Simulation summary

1. monoclinic TiLa$_2$CaO$_6$ in P2$_1$/c, #14: DD-r2SCANH with spin-orbit coupling calculated band gap E$_g$ 5.70 eV
2. hexagonal Rh$_9$La$_2$B$_6$ in P6/mmm, #191: r2SCAN meta-GGA calculated band gap E$_g$ 0.00 eV
3. LiZnN in F-43m: r2SCANh calculated band gap E$_g$ 1.78 eV; vs lab value: band gap = 1.98 eV (photoacoustic spectroscopy)
4. ZnGaAsTe in Pmn21: HSE06 hybrid DFT calculated band gap E$_g$ 1.53 eV
5. BS in P-3m1: HSE06 hybrid DFT calculated band gap E$_g$ 3.68 eV; vs lab value: BS (rhombohedral layered r-BS, R-3m): band gap = 3.1 eV (powder, 300 K, UV-visible absorption spectroscopy)
6. rhombohedral PaAcO$_4$ in R$\bar{3}$m, #166: r2SCANh calculated band gap E$_g$ 4.49 eV
7. LiNi2H2 in P-3m1: DFT (PBEsol) calculated band gap E$_g$ 0.00 eV
8. Sc2Mn3Ru in P63/mmc: r2SCAN meta-GGA calculated band gap E$_g$ 0.00 eV
9. Tl5BrF4 in P4: HSE06 hybrid DFT calculated band gap E$_g$ 2.72 eV
10. half-Heusler BiMgLi: HSEsol calculated band gap E$_g$ 0.78 eV; vs lab value: band gap = 0.4 eV (antifluorite type)
11. orthorhombic BePO$_2$F$_3$ in I2$_1$2$_1$2$_1$, #24: DFT (PBE) calculated band gap E$_g$ 6.35 eV
12. monoclinic CdSiO$_3$ in C2/c, #15: r2SCAN meta-GGA calculated band gap E$_g$ 3.34 eV; vs lab value: CdSiO3 (P21/c): band gap = 5.1 eV (powder, 10 K, synchrotron UV-VUV luminescence excitation edge)
13. monoclinic ZnTl$_2$KCl$_5$ in P2$_1$, #4: r2SCAN+rVV10 calculated band gap E$_g$ 3.49 eV
14. tetragonal BeLiRbCl$_4$ in I$\bar{4}$, #82: DFT (PBE) calculated band gap E$_g$ 5.75 eV
15. orthorhombic HgAgSBr in Pmma, #51: HSE06 hybrid DFT calculated band gap E$_g$ 2.58 eV
16. hexagonal PbHgCs$_2$ in P6$_3$/mmc, #194: HSE06 hybrid DFT calculated band gap E$_g$ 0.00 eV
17. orthorhombic FeSbS in Fdd2, #43, no spin: DFT (PBE) calculated band gap E$_g$ 0.21 eV
18. Ni3Mo2O8(TeO3) in C2/m: r2SCAN+U calculated band gap E$_g$ 2.96 eV
19. Cs2AgEuCl6 in Fm-3m: HSE06 hybrid DFT calculated band gap E$_g$ 1.13 eV
20. ScLiSi$_2$O$_6$ clinopyroxene in C2/c, #15: DD-r2SCANH calculated band gap E$_g$ 9.19 eV
21. PdIn2I8 in C2/m: HSE06 hybrid DFT calculated band gap E$_g$ 1.80 eV
22. rhombohedral Mg$_4$CsP$_3$ in R$\bar{3}$m, #166: HSEsol calculated band gap E$_g$ 1.75 eV
23. NbSiBr7Cl in C2/m: HSE06 hybrid DFT calculated band gap E$_g$ 1.97 eV
24. orthorhombic Al$_3$Ni$_2$Co$_2$Fe in Fmmm, #69: r2SCAN meta-GGA calculated band gap E$_g$ 0.00 eV